| Compound | Space group | Method | Highest mode slope [cm-1/GPa] | Highest mode Gruneisen parameter | Least Gruneisen parameter of modes from 50 cm-1 | Bulk modulus [GPa] | experimental value |
|---|---|---|---|---|---|---|---|
| MgZnTe$_2$ | P$\bar{4}$m2 | r2SCAN+rVV10 | 8.5 | 1.36 | -2.1 | 45 | - |
| CuCrSe$_2$ | R3m | r²SCAN | 4.5 | 1.27 | 1.27 | 82 | - |
| AgHg$_2$GaSe$_4$ | I$\bar{4}$2m | r2SCAN+rVV10 | 7.0 | 1.66 | -0.5 | 57 | - |
| Ti4CoBi2 | I4/mcm | r²SCAN | 5.0 | 1.22 | 0.8 | 85 | - |
| smirnite (Bi$_2$O$_2$(TeO$_3$)) | - | r2SCAN+rVV10 | 2.6 | 0.18 | -0.4 | 54 | - |
| Sm$_2$MgGe$_2$ | P4/mbm | r²SCAN | 4.1 | 1.30 | 0.8 | 74 | - |
| TaRu3 | Pm-3m | r²SCAN | 2.0 | 3.01 | 2.8 | 298 | - |
| SrPdP | P63/mmc | r²SCAN | 6.8 | 1.75 | 0.5 | 77 | - |
| Bi$_4$O$_4$Se$_3$ | Amm2 | r²SCAN | 3.0 | 0.54 | -0.41 | 75 | - |
| Ru$_3$Sn$_7$ | Im$\bar{3}$m | r²SCAN | 4.3 | 2.22 | 0.7 | 120 | bulk modulus 118.1 GPa (powder, synchrotron X-ray diffraction in a diamond anvil cell below 8 GPa) |
| CoCrO4 | Cmcm | r2SCAN+U | 2.0 | 0.15 | -0.16 | 73 | - |
| Ba2CaTeO6 | Fm-3m | r²SCAN | 7.4 | 1.17 | 0.55 | 118 | - |